Computed values

At the PET-OMat-S (machine-learned potential) level, trigonal Pt2Si6Ti (P-3m1, No. 164) shows an elastic constant C44 of 36.16 GPa, a Poisson's ratio (Hill average) of 0.359, a longitudinal speed of sound in a polycrystal of 5.066 km/s, a transverse speed of sound in a polycrystal of 2.376 km/s and an elastic Debye temperature of 313.4 K.
At the GFN1-xTB (tight binding) level, tetragonal Ir8Mg (I4/mmm, No. 139) shows an elastic constant C44 of 38.92 GPa, a Poisson's ratio (Hill average) of 0.359, a longitudinal speed of sound in a polycrystal of 3.274 km/s, a transverse speed of sound in a polycrystal of 1.535 km/s and an elastic Debye temperature of 206.3 K.
At the PBEsol level, hexagonal Bi2CaIn2 (P6_3/mmc, No. 194) shows an elastic constant C44 of 16.94 GPa, a Poisson's ratio (Hill average) of 0.291, a longitudinal speed of sound in a polycrystal of 2.952 km/s, a transverse speed of sound in a polycrystal of 1.603 km/s and an elastic Debye temperature of 165.1 K.
According to SevenNet-0 (machine-learned potential), tetragonal Co3La2MnP4 (P-4m2, No. 115) has an elastic constant C44 of 55.28 GPa, a Poisson's ratio (Hill average) of 0.325, a longitudinal speed of sound in a polycrystal of 5.371 km/s, a transverse speed of sound in a polycrystal of 2.733 km/s and an elastic Debye temperature of 368.6 K.
At the PET-OMat-S (machine-learned potential) level, TaTi2SiC4 (P3m1) shows an elastic constant C44 of 66.21 GPa, a Poisson's ratio (Hill average) of 0.335, a longitudinal speed of sound in a polycrystal of 6.808 km/s, a transverse speed of sound in a polycrystal of 3.393 km/s and an elastic Debye temperature of 483.8 K.
According to SevenNet-0+D3(BJ) (machine-learned potential), ZrTiNi2Si2 (R3m) has an elastic constant C44 of 44.41 GPa, a Poisson's ratio (Hill average) of 0.377, a longitudinal speed of sound in a polycrystal of 5.965 km/s, a transverse speed of sound in a polycrystal of 2.654 km/s and an elastic Debye temperature of 360.1 K.
At the PET-OMat-S (machine-learned potential) level, rhombohedral Cd3HgS8Zn4 (R3m, No. 160) shows an elastic constant C44 of 20.81 GPa, a Poisson's ratio (Hill average) of 0.322, a longitudinal speed of sound in a polycrystal of 4.348 km/s, a transverse speed of sound in a polycrystal of 2.226 km/s and an elastic Debye temperature of 260.4 K.
At the MACE-MPA-0 (machine-learned potential) level, rhombohedral CoGeNiSi3 (R3m, No. 160) shows an elastic constant C44 of 46.23 GPa, a Poisson's ratio (Hill average) of 0.346, a longitudinal speed of sound in a polycrystal of 6.461 km/s, a transverse speed of sound in a polycrystal of 3.132 km/s and an elastic Debye temperature of 437.3 K.
According to MACE-MPA-0 (machine-learned potential), rhombohedral Ge3SSe4Sn2 (R3m, No. 160) has an elastic constant C44 of 15.43 GPa, a Poisson's ratio (Hill average) of 0.295, a longitudinal speed of sound in a polycrystal of 2.883 km/s, a transverse speed of sound in a polycrystal of 1.555 km/s and an elastic Debye temperature of 177.2 K.
According to PBEsol, hexagonal LiO2Y (P6_3/mmc, No. 194) has an elastic constant C44 of -1.05 GPa and a median energy of the optical transitions of 8.413 eV.
At the LDA level, cubic BaCsP (F-43m, No. 216) shows an elastic constant C44 of 3.57 GPa, a Poisson's ratio (Hill average) of 0.383, a longitudinal speed of sound in a polycrystal of 2.755 km/s, a transverse speed of sound in a polycrystal of 1.200 km/s and an elastic Debye temperature of 120.1 K.
According to PET-OMat-S (machine-learned potential), tetragonal Au5NbV4 (P4/mmm, No. 123) has an elastic constant C44 of 93.55 GPa, a Poisson's ratio (Hill average) of 0.370, a longitudinal speed of sound in a polycrystal of 3.899 km/s, a transverse speed of sound in a polycrystal of 1.769 km/s and an elastic Debye temperature of 234.9 K.
According to PET-OMat-S (machine-learned potential), tetragonal Al4Mn (I4/m, No. 87) has an elastic constant C44 of 54.78 GPa, a Poisson's ratio (Hill average) of 0.255, a longitudinal speed of sound in a polycrystal of 6.589 km/s, a transverse speed of sound in a polycrystal of 3.780 km/s and an elastic Debye temperature of 513.0 K.
At the MACE-MPA-0 (machine-learned potential) level, Hf2Si3C5 (I-4m2) shows an elastic constant C44 of 37.05 GPa, a Poisson's ratio (Hill average) of 0.381, a longitudinal speed of sound in a polycrystal of 6.000 km/s, a transverse speed of sound in a polycrystal of 2.634 km/s and an elastic Debye temperature of 381.4 K.
At the PET-OMAD-S (machine-learned potential) level, hexagonal Hf3PdSb2Zr3 (P-62m, No. 189) shows an elastic constant C44 of 68.97 GPa, a Poisson's ratio (Hill average) of 0.290, a longitudinal speed of sound in a polycrystal of 4.316 km/s, a transverse speed of sound in a polycrystal of 2.348 km/s and an elastic Debye temperature of 282.8 K.
According to PET-OMat-S (machine-learned potential), tetragonal CoMn2Pd9 (P4/mmm, No. 123) has an elastic constant C44 of 82.94 GPa, a Poisson's ratio (Hill average) of 0.332, a longitudinal speed of sound in a polycrystal of 4.566 km/s, a transverse speed of sound in a polycrystal of 2.292 km/s and an elastic Debye temperature of 311.3 K.
At the PBEsol level, Ti (Fm-3m) shows an elastic constant C44 of 60.56 GPa, a Poisson's ratio (Hill average) of 0.353, a longitudinal speed of sound in a polycrystal of 5.923 km/s, a transverse speed of sound in a polycrystal of 2.825 km/s and an elastic Debye temperature of 370.5 K. Measurements on Ti (P63/mmc) find a Poisson's ratio of 0.34 (>99% pure), a longitudinal speed of sound of 6100 m/s (typical value) and a transverse speed of sound of 3.125 km/s (polycrystal, 295 K). Measurements on Ti (phase not stated) find a Debye temperature of 420 K (low temperature limit).
At the PET-MAD-S 1.6 (machine-learned potential) level, rhombohedral Cl6PdRa (R-3m, No. 166) shows an elastic constant C44 of 13.59 GPa, a Poisson's ratio (Hill average) of 0.306, a longitudinal speed of sound in a polycrystal of 2.915 km/s, a transverse speed of sound in a polycrystal of 1.540 km/s and an elastic Debye temperature of 170.7 K.
According to SevenNet-0 (machine-learned potential), Hf2GeSiO8 (I-4) has an elastic constant C44 of 75.38 GPa, a Poisson's ratio (Hill average) of 0.323, a longitudinal speed of sound in a polycrystal of 6.612 km/s, a transverse speed of sound in a polycrystal of 3.385 km/s and an elastic Debye temperature of 520.7 K.
At the MACE-MPA-0 (machine-learned potential) level, tetragonal Al3Co2W (P-4m2, No. 115) shows an elastic constant C44 of 38.89 GPa, a Poisson's ratio (Hill average) of 0.331, a longitudinal speed of sound in a polycrystal of 5.554 km/s, a transverse speed of sound in a polycrystal of 2.790 km/s and an elastic Debye temperature of 376.3 K.
At the PET-OMat-S (machine-learned potential) level, Ti8Ni3Ag (P4/mmm) shows an elastic constant C44 of 75.69 GPa, a Poisson's ratio (Hill average) of 0.313, a longitudinal speed of sound in a polycrystal of 5.774 km/s, a transverse speed of sound in a polycrystal of 3.013 km/s and an elastic Debye temperature of 404.0 K.
At the PBEsol level, rhombohedral CoCrLa2O6 (R-3, No. 148) shows an elastic constant C44 of 96.48 GPa, a largest spin moment on one atom of 2.108 μB, a Poisson's ratio (Hill average) of 0.313, a longitudinal speed of sound in a polycrystal of 6.576 km/s, a transverse speed of sound in a polycrystal of 3.428 km/s and an elastic Debye temperature of 512.3 K.
According to PET-OMat-S (machine-learned potential), trigonal Bi3In4Ni5 (P3m1, No. 156) has an elastic constant C44 of 19.73 GPa, a Poisson's ratio (Hill average) of 0.390, a longitudinal speed of sound in a polycrystal of 3.049 km/s, a transverse speed of sound in a polycrystal of 1.295 km/s and an elastic Debye temperature of 158.6 K.
According to LDA, tetragonal AlCFe2Pd (P4/mmm, No. 123) (remark: doubtful) has an elastic constant C44 of 36.12 GPa, a magnetocrystalline anisotropy (positive for an easy axis) of -0.074 meV/atom, a magnetocrystalline anisotropy per volume (positive for an easy axis) of -1.071 MJ/m³, an orbital moment of the most magnetic element of 0.015 μB, a Poisson's ratio (Hill average) of 0.344 and a longitudinal speed of sound in a polycrystal of 6.492 km/s.